With r2SCAN, we obtain for YAgSSe in Cmm2 (+2.25% uniaxial strain along [010]) a theoretical smallest direct gap of 1.277 eV. With DD-RSH-CAM, we obtain for Ba2HfSe4 in I4/mmm (+1.5% biaxial strain in the (001) plane, other dimensions held) a theoretical smallest direct gap of 1.667 eV. With GW (G₀W₀@PBE), we obtain for hexagonal ZnMgO2 in P-6m2 (at 3 GPa) a theoretical smallest direct gap of 3.884 eV. Measurements on ZnMgO2 (alloy, P63mc) find a band gap of 4.5 eV (film). With evGW@r2SCAN, we obtain for gamma-InSe in R3m (+1.12% shear strain between [1-100] and [11-20]) a theoretical smallest direct gap of 1.533 eV. When unstrained InSe (rhombohedral, R3m) is measured, the smallest direct gap is 1.35 eV.